Measurements on RbClO3 (R3m) find a = 6.089, c = 8.174 Å (298 K, X-ray powder diffraction). With PBE+D3, we obtain for RbClO3 (R3m) a unit-cell parameter a of 6.087 Å and a c lattice constant of 8.414 Å.
Measurements on B6P (R-3m) find a formation enthalpy of -129.7 kJ/mol (298 K, from white phosphorus; uncertainty up to 25 kcal/mol; assumed Debye temperature used, vapour equilibrium). With PBE, we obtain for B6P (R-3m) an enthalpy of formation of -0.3 eV per atom.
Experimentally, CrPbO4 (P21/c) has b = 7.406 Å (4.5 K, time-of-flight neutron powder diffraction, on the paper's own axes). With PBE, we obtain for monazite-type CrPbO4 a unit-cell parameter a of 6.912 Å, a cell length b of 7.632 Å, a c lattice constant of 8.840 Å and a crystallographic angle β of 126.56 °.
Measurements on EuTiO3 (Pm-3m) find a C44 of 116.3 GPa (cubic perovskite, single crystal, 288 K, resonant ultrasound spectroscopy). Calculations on EuTiO3 (Pm-3m) with r²SCAN0 yield a single-crystal elastic constant C33 of 385 GPa, a single-crystal elastic constant C44 of 130 GPa and a single-crystal elastic constant C66 of 130 GPa.
With r²SCAN+rVV10, we obtain for PtLa (Cmcm) an atomic volume of 25 Å³ per atom.
Experiment gives Cr2Ca3Si3O12 (Ia-3d) a = 11.97 Å (uvarovite). Calculations on uvarovite (Cr2Ca3Si3O12) with LDA yield a unit-cell parameter a of 11.836 Å.
Calculations on wittichenite Cu3BiS3 with HSE06+D3 (remark: the highest of several in any direction) yield a LO(Γ) frequency of 364 cm-1.
With BLYP, we obtain for V2ZnBa2O8 (P2_1/c) a unit-cell parameter a of 8.310 Å, a cell length b of 16.675 Å, a c lattice constant of 6.214 Å and a crystallographic angle β of 90.17 °.
As measured, Ge (Fd-3m) has a refractive index of 4 (diamond, 300 K). With r²SCAN, we obtain for diamond-cubic Ge (at the r2SCAN+rVV10 geometry) (remark: of the electrons alone, at long wavelengths) a refractive index of 4.12 and a Δn of 0.000.
With optB86b-vdW, we obtain for GdK3F6 (P2_1/c) a magnetic moment per atom of 0.7 μB per atom.
Calculations on SrFe2As2 (I4/mmm) with revPBE+D3 yield an enthalpy of formation of -0.6 eV per atom.
Experiment gives Os2Si3 (Pbcn) a band gap of 2.3 eV (direct, approximate). With HSE06, we obtain for Os2Si3 (Pbcn) a computed direct gap Eg^dir of 1.51 eV.
With RPA, we obtain for Cr5Ge3 (I4/mcm) (geometry: r2SCAN) an enthalpy of formation of 0.0 eV per atom.
Calculations on Ru2VGe (Fm-3m) with vdW-DF-cx yield a unit-cell parameter a of 5.963 Å.
Experiment gives HgYCsSe3 (Cmcm) a = 4.223, b = 15.839, c = 10.997 Å (153 K, diffraction, on the paper's own axes). Calculations on HgYCsSe3 (Cmcm) with vdW-DF-cx yield a unit-cell parameter a of 4.216 Å, a cell length b of 15.814 Å and a c lattice constant of 10.961 Å.
Calculations on La5Si3 (I4/mcm) with r²SCAN+D4 yield an enthalpy of formation of -0.7 eV per atom.
With HSE06+D3, we obtain for sillenite TiBi12O20 an enthalpy of formation of -1.4 eV per atom.
When Gd5Si3 (P63/mcm) is measured, a = 8.51 Å. With PBEsol, we obtain for Gd5Si3 (P6_3/mcm) a unit-cell parameter a of 8.492 Å and a c lattice constant of 6.266 Å.
Calculations on RhAs3 (Im-3) with HSE06 yield an orientation-averaged shear modulus G of 88.2 GPa, an E (polycrystalline average) of 217 GPa, a Poisson coefficient ν in the isotropic approximation of 0.232, a single-crystal elastic constant C11 of 261 GPa, a single-crystal elastic constant C12 of 72.1 GPa and a single-crystal elastic constant C13 of 72.1 GPa.
Experimentally, Mn2SiO4 (Pnma) has a longitudinal speed of sound of 6.988 km/s (olivine, single crystal, 298 K, Hill average of single-crystal constants, resonance), a transverse speed of sound of 3.636 km/s (olivine, single crystal, 298 K, Hill average of single-crystal constants, resonance) and a Debye temperature of 535 K (300 K, from elastic constants, derived from measured elastic moduli at T). Calculations on Mn2SiO4 olivine with r²SCAN+U yield a speed of sound for longitudinal waves of 6.96 km s⁻¹, a transverse sound velocity vt of 3.58 km s⁻¹ and a TD of 525 K.
As measured, WO3 (P21/c) has a band gap of 2.8 eV (n-type). With LC-ωPBE, we obtain for monoclinic WO3 (P21/c) (on the r2SCAN structure) a computed bandgap of 8.2 eV.
As measured, CdSiAs2 (I-42d) has a band gap of 1.55 eV. With QSGW with the vertex, we obtain for chalcopyrite CdSiAs2 (I-42d) (on the r2SCAN structure) a computed direct gap Eg^dir of 1.56 eV.
Measurements on AlN (P63mc) find a = 3.11, c = 4.979 Å (hexagonal). With optB88-vdW, we obtain for wurtzite AlN a unit-cell parameter a of 3.123 Å and a c lattice constant of 5.013 Å.
In the lab, EuKSiS4 (P21) shows a volume of 24.64 Å³/atom (170 K, diffraction). With PBE0, we obtain for EuKSiS4 (P2_1) an atomic volume of 26 Å³ per atom.
When Ca2N (R-3m) is measured, a = 3.62 Å. Calculations on Ca2N (R-3m) with r²SCAN yield a unit-cell parameter a of 3.589 Å and a c lattice constant of 19.301 Å.
In the lab, InTbO3 (P63cm) shows a = 6.319, c = 12.295 Å (hexagonal YMnO3 type). With HSEsol, we obtain for InTbO3 (P6_3cm) a unit-cell parameter a of 6.257 Å and a c lattice constant of 12.161 Å.
In experiments on KI (Fm-3m), the zone-centre LO phonon is 139 cm⁻¹ (cubic). With revPBE+D3, we obtain for KI (Fm-3m) a highest phonon frequency as q → 0 including the nonanalytic term of 140 cm-1 and a LO(Γ) frequency of 140 cm-1.
With CAM-B3LYP, we obtain for Na2CdGe2S6 (Cc) (on the r2SCAN structure) a computed bandgap of 6.1 eV.
In experiments on WNa2O4 (Fd-3m), the static permittivity is 5.6 (powder, microwave dielectric measurement at 13.1 GHz). With PBEsol, we obtain for spinel WNa2O4 a total (electronic + ionic) dielectric constant of 6.
When AgZr2 (I4/mmm) is measured, the volume is 21.08 Å³/atom (diffraction). With LDA, we obtain for AgZr2 (I4/mmm) an atomic volume of 20 Å³ per atom.
With BEEF-vdW, we obtain for MnGdO3 (Pnma) a site-resolved spin magnetic moment of Gd of 6.81 μ_B and a site-resolved spin magnetic moment of Mn of 3.22 μ_B.
As measured, Cs2SO4 (Pnma) has a = 6.26 Å (oP28, on the paper's own axes). Calculations on orthorhombic Cs2SO4 with PBEsol yield a unit-cell parameter a of 8.234 Å, a cell length b of 6.200 Å and a c lattice constant of 10.876 Å.